{"compound": "trigonal Hf3 N4 Y2", "space_group": "P-3m1", "method": "PET-OMat-S (machine-learned potential)", "mean atomic volume [A^3/atom]": 14.2}
{"compound": "cubic Cd1 Li1 Pt1 V1", "space_group": "F-43m", "method": "HSE", "computed band gap [eV]": 0.78}
{"compound": "tetragonal Ge4 Mn1 Ni3 Sc2", "space_group": "P-4m2", "method": "r²SCAN", "remark": "doubtful", "magnetic moment per atom [μB per atom]": 0.37}
{"compound": "trigonal Cs2 La2 Se3 Te1", "space_group": "P3m1", "system": "+3% biaxial strain in the (11-20) plane", "method": "HSE", "computed smallest direct gap [eV]": 2.686, "direction-averaged hole mass mh (harmonic mean) [m_0]": 0.657, "strain energy [meV atom⁻¹]": 12.06, "mean in-plane stress σ∥ (positive = tensile) [GPa]": 1.675}
{"compound": "trigonal Cu2 Li1 P2 Yb1", "space_group": "P-3m1", "method": "PET-OMat-S (machine-learned potential)", "elastic stiffness constant C44 [GPa]": 44.16, "Hill-averaged Poisson ratio": 0.221, "longitudinal wave velocity of the polycrystalline aggregate [km/s]": 4.588, "polycrystalline transverse sound velocity [km/s]": 2.745, "ΘD (elastic) [K]": 368.8}
{"compound": "antiperovskite Sc₃InN", "space_group": "Pm-3m", "system": "+2.4% biaxial strain in the (111) plane", "method": "r²SCAN", "mean atomic volume [A^3/atom]": 18.5, "observed": "unstrained Sc3InN (Pm-3m): volume = 17.60 Å³/atom (diffraction)"}
{"compound": "orthorhombic copper gallium oxide", "space_group": "Pna2₁", "system": "-0.8% uniaxial strain along [001]", "method": "GGA-PBEsol", "computed band gap [eV]": 0.15, "observed": "unstrained CuGaO2 (Pna21): band gap = 1.47 eV (powder, diffuse reflectance absorption edge)"}
{"compound": "LaLuV2O8", "space_group": "I-4m2", "system": "-1.6% biaxial strain in the (100) plane", "method": "GGA-PBEsol", "remark": "doubtful", "direction-averaged hole mass mh (harmonic mean) [m_0]": 1.465}
{"compound": "orthorhombic Mg1 Sc2 Te4", "space_group": "Ama2", "method": "MACE-MPA-0 (machine-learned potential)", "compression modulus [GPa]": 7}
{"compound": "orthorhombic ordered TiSi₀.₅Ge₀.₅", "space_group": "Pmmm", "method": "DFT-LDA", "remark": "without LO-TO splitting", "highest Γ-point phonon frequency [cm-1]": 378}
{"compound": "Zr2Si", "space_group": "Pnma", "system": "+1.2% biaxial strain in the (001) plane", "method": "PET-MAD-S 1.6 (machine-learned potential)", "strain energy [meV atom⁻¹]": 3.265, "mean in-plane stress σ∥ (positive = tensile) [GPa]": 2.173}
{"compound": "hexagonal Bi2 Ni1 Ti6", "space_group": "P-62m", "method": "GGA-PBEsol", "elastic stiffness constant C33 [GPa]": 158.2, "elastic stiffness constant C44 [GPa]": 74.94, "Hill-averaged Poisson ratio": 0.284, "longitudinal wave velocity of the polycrystalline aggregate [km/s]": 4.981, "polycrystalline transverse sound velocity [km/s]": 2.737, "ΘD (elastic) [K]": 347.7}